{"compound": "magnesium scandium sulfide", "space_group": "Fd-3m, no. 227", "method": "r2SCAN meta-GGA", "remark": "without LO-TO splitting", "highest phonon wavenumber at q = 0 (without LO–TO splitting) [cm^-1]": 363}
{"compound": "SrIn2", "space_group": "P63/mmc", "method": "r2SCAN meta-GGA", "remark": "without LO-TO splitting", "highest phonon wavenumber at q = 0 (without LO–TO splitting) [cm^-1]": 151}
{"compound": "Ba6Bi2SbP", "space_group": "P21/c, no. 14", "method": "r2SCAN+rVV10", "remark": "has imaginary modes; without LO-TO splitting", "highest phonon wavenumber at q = 0 (without LO–TO splitting) [cm^-1]": 219}
{"compound": "Cs4Ni3F10", "space_group": "Cmce, no. 64", "method": "r2SCAN+U", "remark": "without LO-TO splitting", "highest phonon wavenumber at q = 0 (without LO–TO splitting) [cm^-1]": 482}
{"compound": "PdInTeO6", "space_group": "P42nm", "method": "r2SCAN meta-GGA", "remark": "has imaginary modes; without LO-TO splitting", "highest phonon wavenumber at q = 0 (without LO–TO splitting) [cm^-1]": 739}
{"compound": "AgScZrS4", "space_group": "Imma", "method": "r2SCAN meta-GGA", "remark": "without LO-TO splitting", "highest phonon wavenumber at q = 0 (without LO–TO splitting) [cm^-1]": 362}
{"compound": "BaFeF4", "space_group": "Cmc21", "method": "r2SCAN+U", "remark": "without LO-TO splitting", "highest phonon wavenumber at q = 0 (without LO–TO splitting) [cm^-1]": 484}
{"compound": "NASICON-type Na4Hf2Ge3O12", "method": "r2SCAN meta-GGA", "remark": "without LO-TO splitting", "highest phonon wavenumber at q = 0 (without LO–TO splitting) [cm^-1]": 938}
{"compound": "BiVO4", "space_group": "C2", "method": "r2SCAN meta-GGA", "remark": "without LO-TO splitting", "highest phonon wavenumber at q = 0 (without LO–TO splitting) [cm^-1]": 861, "measured": "BiVO4 (monoclinic scheelite (clinobisvanite), C2/c): highest zone-centre phonon = 826 cm⁻¹ (powder, Raman spectroscopy)"}
{"compound": "cesium pertechnetate", "space_group": "Pnma, no. 62", "method": "r2SCAN meta-GGA", "remark": "without LO-TO splitting", "highest phonon wavenumber at q = 0 (without LO–TO splitting) [cm^-1]": 961}
{"compound": "SrNi2P4", "space_group": "Fddd, no. 70", "method": "r2SCAN meta-GGA", "remark": "without LO-TO splitting", "highest phonon wavenumber at q = 0 (without LO–TO splitting) [cm^-1]": 447}
{"compound": "KZn4AsP2", "space_group": "R-3m, no. 166", "method": "r2SCAN meta-GGA", "remark": "without LO-TO splitting", "highest phonon wavenumber at q = 0 (without LO–TO splitting) [cm^-1]": 324}